Calculated properties

| Crystal | Space group | Case | experiment | Theory | Remark | Result |
|---|---|---|---|---|---|---|
| AlGaSTeSe | P1, triclinic | P1 order with 36% unlike pairs | - | hybrid DFT (HSE06) | - | formation energy -0.75 eV/atom |
| SnGeSeTe | R3m | - | - | r2SCAN+rVV10 | doubtful: the gap is so narrow that the bands may be inverted | hole mass (harmonic mean over directions) 0.274 m_e |
| TiFeLaBaO₆ | I4̄, tetragonal | - | - | vdW-DF2 | not the ground state | largest spin moment on one atom 3.877 μB |
| SnIn₂Cu₄Sb | Pm, monoclinic | - | - | MACE-MPA-0 (machine-learned potential) | - | volume 18.7 Å³/atom |
| C₁₂H₄N₄S₃ | Pna2₁, orthorhombic | at 1.5 GPa | - | DD-r2SCANH | - | calculated smallest direct gap 2.405 eV |
| Pt₂Zr₃Si₄ | C2/m, monoclinic | - | - | DFT (r2SCAN) | - | formation energy -1.00 eV/atom |
| Ga₂Mg₅Ba | Immm, orthorhombic | - | - | DFT (r2SCAN) | - | density of states within about 0.2 eV of the Fermi level 0.383 states/eV per atom |
| PdFe₃Sc₄ | Cmmm, orthorhombic | - | - | PET-OMat-S (machine-learned potential) | doubtful: it relaxed to a cell whose proportions differ from the given one's by over 8% | volume 15.9 Å³/atom |
| Ga₃Al₂N₃As₂ | C2, monoclinic | -1.5% biaxial strain in the (001) plane | - | hybrid DFT (HSE06) | - | lattice constant a 10.63 Å; lattice constant b 4.834 Å; lattice constant c 7.750 Å; density 5.251 g/cm³; mean distance to the nearest neighbour 2.030 Å; shortest distance from Ga to its first shell of neighbours 1.977 Å |
| LuSiO | R3̄m, rhombohedral | +3.38% shear strain between [11-20] and [1-100] | - | hybrid DFT (HSE06) | - | mean distance to the nearest neighbour 2.254 Å; shortest distance from O to its first shell of neighbours 2.206 Å; longest distance from O to its first shell of neighbours 2.260 Å |
| C40 TaSi2 | P6422 | - | volume 14.47 Å³/atom (diffraction) | CHGNet 0.3.0 (machine-learned potential) | - | volume 14.7 Å³/atom |
| Bi₅Ga | C2/c, monoclinic | at 6 GPa | - | LDA (VWN) | - | density of states within about 0.4 eV of the Fermi level 0.516 states/eV per atom |
| CrPt9Au2 | P4/mmm | - | - | MS1 | - | net magnetic moment 0.26 μB/atom |
| GaNiRhMn | Pmmm, orthorhombic | - | - | AM05 | - | density of states within about 0.2 eV of the Fermi level 0.414 states/eV per atom; mean Fermi velocity 4.211 10⁵ m/s; spin polarisation near the Fermi level 3.63 %; largest spin moment on one atom 3.580 μB |
| TaZr₃Ge₂ | P3̄m1, trigonal | - | - | PET-OMat-S (machine-learned potential) | - | lowest optical phonon at the zone centre (negative if imaginary) 100.3 cm⁻¹ |
| Pb₃Ca | Pm3̄m, cubic | -3% biaxial strain in the (001) plane, other dimensions held | - | DFT-PBEsol | doubtful | density of states within about 0.2 eV of the Fermi level 0.437 states/eV per atom; mean Fermi velocity 5.120 10⁵ m/s |
| NbHfF₆ | I4/mmm, tetragonal | - | - | DFT-PBEsol | - | density of states within about 0.4 eV of the Fermi level 0.852 states/eV per atom |
| AuMn₃Ta₂ | P6₃/mmc, hexagonal | - | - | DFT (r2SCAN) | - | lowest optical phonon at the zone centre (negative if imaginary) 57.05 cm⁻¹ |
| Ta₂BaSb₂O₁₁ | Cm, monoclinic | - | - | MS-B86bl | doubtful: it includes the strain energy of another functional's geometry | formation energy -2.02 eV/atom |
| RuMn₂C₆As₆ | P3̄1m, trigonal | - | - | HSE12s | not the ground state | calculated smallest direct gap 1.129 eV; largest spin moment on one atom 4.426 μB |
| PbFe₅ | P3̄m1, trigonal | no spin | - | RPA@PBEsol | doubtful: it includes the strain energy of another functional's geometry | energy relative to the ferromagnetic start 527.9 meV per Fe atom |
| SrBaNH | P6₃mc, hexagonal | - | - | DD-r2SCANH | - | calculated smallest direct gap 2.866 eV; median energy of the optical transitions 5.593 eV |
| HfSSe | C2/m, monoclinic | at 3 GPa | - | rev-vdW-DF2 | doubtful: the gap is so narrow that the bands may be inverted | mean electron effective mass 0.43 m_e |
| PtRu₅Nb₄ | C2/m, monoclinic | - | - | BEEF-vdW | - | formation energy -0.31 eV/atom |